First-principles data

La1 Si2 Y1 (Amm2) / GGA-PBEsol / bulk elastic modulus: 80 GPa
S6 Sn3 Te2 Zr1 (Cm), Br substitutional on S (site 2 of 4), 1 in 12 / HSE06 hybrid DFT / density of electronic states g(E) within roughly 0.4 eV on either side of the Fermi level: 0.155 states/eV per atom
In3 La1 Mg3 Y2 Zn6 (C2) / r2SCAN meta-GGA / average distance from La to its 16 nearest neighbors: 3.449 angstrom / average distance from Y to its 16 nearest neighbors: 3.426 angstrom
Au1 C2 Na1 (P4/mmm), (110) surface plane, 5.3 Å film / HSEsol / computed Eg (direct): 3.061 eV
Pt4 Ta1 (I4/m), (100) surface plane, 12.5 Å film / r2SCAN+SOC / density of electronic states g(E) within roughly 0.2 eV on either side of the Fermi level: 0.645 states/eV per atom
Hf8C2N3 (C2/m), (110) surface, 11.0 Å film / r2SCAN meta-GGA / workfunction: 3.11 eV
As3 Cd2 K1 Zn2 (R-3m), (11-20) surface plane, 6.3 Å film / HSE06 hybrid DFT / EA: 3.53 eV
Se6 Sn1 Ta1 Ti1 (P3m1), Al substitutional on Sn, 1 in 4 / PET-OMat-S (machine-learned potential) (remark: doubtful: it includes the strain energy of another functional's geometry) / substitution energy E_sub: -1.17 eV
Ag1 Lu1 Te2 (P-42_1m), (100) surface plane, 3.4 Å film / r2SCAN meta-GGA / EA: 4.10 eV
Ag2HgSiSe3Te (Cm), (010) surface, 12.5 Å film / r2SCAN meta-GGA / E_vac − E_VBM: 5.80 eV
SrCaAl2O5 (Cm) / GGA-PBEsol / electron effective mass: 0.44 m_0
Hf3Co2Cu (P4/mmm), Cd substituting for Cu, 1 in 4 / r2SCAN meta-GGA (remark: doubtful: the cells may be in different spin or electronic states, so their differences needn't come from the stated change) / substitution energy E_sub: -1.71 eV
Ge2 Mo1 Si4 Ti2 (C222) / GGA-PBEsol / volume: 14.1 Å3/atom
SnGe2Si7 (P1), neutral Si vacancy (site 2 of 7), 30-atom cell / r2SCAN meta-GGA (remark: doubtful: the moment doesn't fit the electron count, so bands are partly filled on this k-mesh) / cell spin magnetic moment: 0.886 Bohr magnetons / maximum site-projected spin moment: 0.194 Bohr magnetons
silicon (Si) (C2/m), neutral vacancy (site 2 of 3), 54-atom cell / GGA-PBEsol (remark: doubtful) / cell spin magnetic moment: 0.249 Bohr magnetons / maximum site-projected spin moment: 0.050 Bohr magnetons
Fe3O4 (I41/amd), Si substituting for Fe (4-fold site), 1 in 12 / GGA-PBEsol (remark: doubtful: two programs disagree under PBEsol) / density of electronic states g(E) within roughly 0.4 eV on either side of the Fermi level: 0.892 states/eV per atom
La2Rh3Zn (R-3m) / r2SCAN meta-GGA / a: 5.731 angstrom / c: 11.97 angstrom
Co1 Fe3 (I4/mmm), neutral Co on the Fe site (site 3 of 3), 32-atom cell / PBEsol+DMFT / largest screened d-shell local moment in the paramagnetic phase: 2.094 Bohr magnetons / largest instantaneous d-shell moment m_inst: 2.493 Bohr magnetons
Sc5 Si1 Te4 (I4/m), (100) surface plane, 4.5 Å film / r2SCAN meta-GGA / specific surface energy: 0.81 J/m2
B1 La1 S3 (C2/m), Zn substitutional on B, 1 in 8 / r2SCAN+D4+SOC / computed largest Eg near the Fermi energy: 2.070 eV / computed ε(lowest unoccupied) − ε(highest occupied): 0.000 eV; vs measured: undoped B1 La1 S3 (Pna21): band gap = 2.9 eV (powder, diffuse reflectance)
La2Rh3ZnP4 (P-4m2), In substituting for Zn, 1 in 4 / TM / density of electronic states g(E) within roughly 0.4 eV on either side of the Fermi level: 0.362 states/eV per atom
Ir1 Ni1 Pt1 Ru1 Si4 (Ima2) / GGA-PBEsol / density of electronic states g(E) within roughly 0.4 eV on either side of the Fermi level: 0.363 states/eV per atom / excess enthalpy over a mechanical mixture of Amm2 Ir2PtNiSi4 and Amm2 Ru2PtNiSi4: -8.959 meV atom⁻¹
Ag2 Cu1 Se4 Sn1 (I-42m) / SevenNet-l3i5 (machine-learned potential) / isotropic shear modulus μ (Hill approximation): 10.64 GPa / aggregate Young's modulus Y (VRH): 29.77 GPa / stiffness matrix element C11: 53.44 GPa / stiffness matrix element C12: 44.97 GPa / stiffness matrix element C13: 45.00 GPa / stiffness matrix element C33: 64.37 GPa
Mo1 Ru1 V1 (P4/nmm), (001) surface plane, 9.2 Å film / r2SCAN+SOC / density of electronic states g(E) within roughly 0.2 eV on either side of the Fermi level: 0.725 states/eV per atom